rhombohedral AgBiSe2 (R-3m), at 1.5 GPa by DFT (PBEsol) => calculated bandgap 0.0 eV [lab value: AgBiSe2 (P-3m1) at ambient pressure: band gap 0.6 eV (at an unstated temperature)]